Simulation summary

When Mn3Sb2 in R-3m is calculated with PBEsol, the isotropic aggregate VS is 2.822 km s⁻¹ and the θD^el is 371.4 K.

We ran SG4 on the (100) surface of Pt2GeBi in Pbcm (7.8 Å film) (remark: doubtful: it includes the strain energy of another functional's geometry) and found that its surface energy is 0.62 J/m².

We ran SevenNet-0 (machine-learned potential) on Ag4ScLuO8 in I-4, tetragonal and found that its ΔHf is -1.31 eV atom⁻¹.

When the NiFr2Cl6(110) surface in Fm-3m, cubic (10.9 Å thick film) is calculated with HSE06, the calculated Eg (direct) is 1.964 eV.

When MnP-type MoAs in Pnma is calculated with MACE-MPA-0 (machine-learned potential), the ΔHf is -0.26 eV atom⁻¹.

When the (11-20) surface of KPbP in P63mc (8.3 Å film) is calculated with LDA, the VBM depth below vacuum is 3.36 eV.

When the (10-10) surface of MnHfSb2 in P-3m1 (3.4 Å film) is calculated with HSE06, the calculated bandgap is 0.00 eV.

When Al5Ni3PtRu in P4mm, tetragonal is calculated with PET-OMat-S (machine-learned potential), the V/N is 12.9 Å3/atom.

Measurements on NbKO3 (Amm2) find a volume of 12.94 Å³/atom (diffraction). We ran optB88-vdW on orthorhombic NbKO3 and found that its V/N is 13.1 Å3/atom.

We ran PBEsol on the Al2Ca4N(110) surface in I41/amd, tetragonal (6.8 Å thick film) and found that its density of states N(E) averaged over approximately EF ± 0.2 eV is 0.661 states/eV per atom.

We ran HSE06 on a neutral Cu vacancy (site 2 of 3) in AgCu2 in C2/m (36-atom cell, Ag-rich) (remark: doubtful: it includes the strain energy of another functional's geometry) and found that its energy of formation is 0.75 eV.

We ran PBEsol on Ru2Mo in P63/mmc, hexagonal and found that its V/N is 14.0 Å3/atom.

When a neutral Co-site vacancy (V_Co) in Ni7Co2Fe3 in Amm2, orthorhombic (24-atom cell, μi = μi(pure element)) is calculated with HSE06 (remark: doubtful: it includes the strain energy of another functional's geometry), the energy of formation is 1.76 eV.

When the Au3Rh2Y3(10-10) surface in P-62m, hexagonal (18.5 Å thick film) is calculated with r2SCAN, the density of states N(E) averaged over approximately EF ± 0.2 eV is 0.435 states/eV per atom.

We ran LDA on Ti2SbTe2 in R-3m, rhombohedral (remark: doubtful: it includes the strain energy of another functional's geometry) and found that its ΔHf is -0.58 eV atom⁻¹.

We ran PET-MAD-S 1.6 (machine-learned potential) on Cd4HgSeTe4 in P1 and found that its ΔHf is -0.53 eV atom⁻¹.